First-principles data

At the r2SCAN meta-GGA level, LaSCl in Pnma shows a highest Gamma-point phonon wavenumber of the calculated cell of 266.3 cm-1.

At the DFT (PBEsol) level, Zn2Cd4SeTe5 in P3m1, #156 shows a volume per atom of 31 Å³ per atom.

According to HSE06 hybrid DFT, GaAl2BN4 in I-4, #82 (-2% (001) biaxial strain) has a calculated direct gap E_g,dir of 4.461 eV.

According to PET-OMat-S (machine-learned potential), LaAu2Ga2 in I4/mmm, #139 has an arithmetic mean of the Voigt and Reuss shear moduli of 25.60 GPa, an E_VRH of 69.65 GPa, an elastic constant C11 of 125.8 GPa, an elastic constant C12 of 45.03 GPa, an elastic constant C13 of 72.08 GPa and an elastic constant C33 of 122.7 GPa.

According to DFT-LDA, Co7Ge in Fm-3m has a total magnetic moment per atom of 0.0 μB/atom.

At the v2-sregTM level, GeSn4C in Cm, #8 (at 4.5 GPa) shows a D(E) averaged from about 0.2 eV below to about 0.2 eV above E_F of 0.125 states/eV per atom.

According to DFT (PBEsol), ordered Sc0.6Al0.4N in Immm, #71 (remark: doubtful) has an average ε_∞ of 8.927 and a n_∞ (orientational average) of 2.988.

At the r2SCAN-L level, HfAlC2 in P4/mmm, #123 shows a D(E) averaged from about 0.2 eV below to about 0.2 eV above E_F of 0.615 states/eV per atom and an avg. Fermi velocity v_F of 4.294 10⁵ m/s.

At the r2SCAN meta-GGA level, Hf2Mo in C2/m, #12 shows a volume per atom of 20 Å³ per atom.

At the optB86b-vdW level, HfNbVN3 in P312 shows a D(E) averaged from about 0.4 eV below to about 0.4 eV above E_F of 0.468 states/eV per atom, a spin polarisation near the Fermi level of -13.75 % and a maximum local spin moment of 0.797 Bohr magnetons.

According to DFT (PBEsol), ordered In0.2Al0.8P in I-4, #82 has a v_t (polycrystal) of 3.812 km s⁻¹ and a Debye temperature Θ_D from the average sound velocity of 456.0 K.

At the rVV10 level, SnCdSe2 in Pmmn shows a calculated E_g of 0.0 eV.

At the rVV10 level, Sn3STe5 in P3m1, #156 shows a min. optical phonon freq. at Γ (imag. as negative) of -36.73 cm-1.

According to DFT-LDA, ordered V3W0.5Mo0.5 in P4/mmm, #123 has a D(E) averaged from about 0.2 eV below to about 0.2 eV above E_F of 1.322 states/eV per atom.

According to MS-B86bl, zincblende CuO (uniaxial [110] strain of -2.4%) has a volume per atom of 11 Å³ per atom. In the lab, unstrained CuO (C2/c) shows a volume of 9.85 Å³/atom (diffraction).

At the G0W0+BSE level, BaGeAs2O8 in C2/m, #12 (-2% (001) biaxial strain) shows an E_b^exc of the direct-exciton ground state of 0.745 eV, a photon energy of the first optically allowed exciton resonance of 5.417 eV and a refractive index at λ = 589 nm from the Bethe–Salpeter equation of 1.806.